Calculated properties

* Mg2GeSiN4 (Pc): DFT (PBEsol) E_f -0.97 eV atom⁻¹
* tetragonal As3 Ca2 In3 (P4mm): SevenNet-l3i5 (machine-learned potential) E_f -0.43 eV atom⁻¹
* rhombohedral Al2 Ga3 P5 (R3m): PET-MAD-S 1.6 (machine-learned potential) E_f -0.61 eV atom⁻¹
* tetragonal Al1 Pt1 Ru1 Ti1 (P4mm): TPSS E_f -0.87 eV atom⁻¹
* cubic K1 O3 Ta1 (Pm-3m): DFT (PBEsol) E_f -2.75 eV atom⁻¹; vs experiment: formation enthalpy = -1408 kJ/mol (perovskite, powder, calorimetry)
* tetragonal Mn1 O6 Sr2 Ti1 (P4/mmm): RPBE (remark: not the ground state) E_f -2.67 eV atom⁻¹
* monoclinic Hf1 Mo2 Si8 Ti1 (Pm): optB88-vdW (remark: doubtful: it includes the strain energy of another functional's geometry) E_f -0.24 eV atom⁻¹
* hexagonal Sc1 Te1 (P63mc): DFT (PBEsol) E_f -0.70 eV atom⁻¹
* Bi1 Sb1 Se1 Te2, atomically thin sheet: DFT (PBEsol) E_f -0.20 eV atom⁻¹
* tetragonal Ga1 Lu1 N3 Sc1 (I4mm): PET-OMAD-S (machine-learned potential) E_f -1.21 eV atom⁻¹
* trigonal Hf2 O6 Ti1 (P-3m1): r2SCAN meta-GGA E_f -3.48 eV atom⁻¹
* monoclinic Mo1 Pt1 Se2 Te2 (Pm): rev-vdW-DF2 E_f -0.19 eV atom⁻¹
* monoclinic Cr2 Cs4 S5 (Cm): PET-OMat-S (machine-learned potential) E_f -0.86 eV atom⁻¹
* monoclinic Ge8 Si1 Sn1 (Cm): r2SCAN meta-GGA E_f 0.03 eV atom⁻¹
* monoclinic Fe1 H2 In1 Se4 (Pm): DFT-LDA E_f -0.17 eV atom⁻¹
* trigonal Fe1 Pb2 Se2 Te1 (P3m1): MACE-MPA-0 (machine-learned potential) E_f -0.25 eV atom⁻¹
* InAlPSb (Pm): DFT-LDA E_f -0.19 eV atom⁻¹
* orthorhombic Ba3 Cr1 F10 (Cmcm): PBE+U E_f -3.61 eV atom⁻¹
* GeZn5O6 (P3m1): DFT-LDA (remark: doubtful: it includes the strain energy of another functional's geometry) E_f -1.65 eV atom⁻¹
* triclinic As1 Ga4 P1 Sb2 (P1), P1 ordering, 54% unlike pairs: SevenNet-l3i5 (machine-learned potential) E_f -0.23 eV atom⁻¹
* Cd4SSe2Te (P3m1): PET-OMat-S (machine-learned potential) E_f -0.57 eV atom⁻¹
* HfTiNbN3 (P-3m1), P-3m1 order with 33% unlike pairs: DFT (PBEsol) E_f -1.71 eV atom⁻¹
* Hf3TiO8 (P-4m2): SevenNet-l3i5 (machine-learned potential) E_f -3.32 eV atom⁻¹
* LuAuSn (F-43m): r2SCAN meta-GGA E_f -0.90 eV atom⁻¹